Computed values

Calculations on ordered Ta0.5Nb0.5N (space group P3m1) with r²SCAN yield a volume of 13.1 Å³/atom.
Calculations on Rb2TaBr2I4 (space group I4/mmm) with GGA-PBEsol yield a volume of 37.1 Å³/atom.
Experiment gives C3H9ClSi (P21/m) at ambient pressure a volume of 11.72 Å³/atom (157 K, diffraction). With HSE06+D3, we obtain for C3H9ClSi (space group P21/m) (at 1.5 GPa) a volume of 9.8 Å³/atom.
With GGA-PBEsol, we obtain for Co3Pd (space group P-6m2) (non-spin-polarized) a volume of 11.3 Å³/atom.
With HSE06, we obtain for Ba2TaTiO6 (space group P4/mmm) a volume of 13.2 Å³/atom.
When unstrained Pt3In (Pm-3m) is measured, the volume is 15.86 Å³/atom (diffraction). With HSE06, we obtain for Pt3In (space group I4/mmm) (+0.8% uniaxial strain along [110]) a volume of 16.3 Å³/atom.
With CHGNet 0.3.0 (machine-learned potential), we obtain for GaCoF6 (space group R-3) (uniaxially strained by +1.5% along [0001]) a volume of 12.4 Å³/atom.
Calculations on Cr4Cd2CAs (space group P-3m1) with PET-OMat-S (machine-learned potential) (remark: not the ground state; doubtful: it relaxed to a cell whose proportions differ from the given one's by over 8%) yield a volume of 15.0 Å³/atom.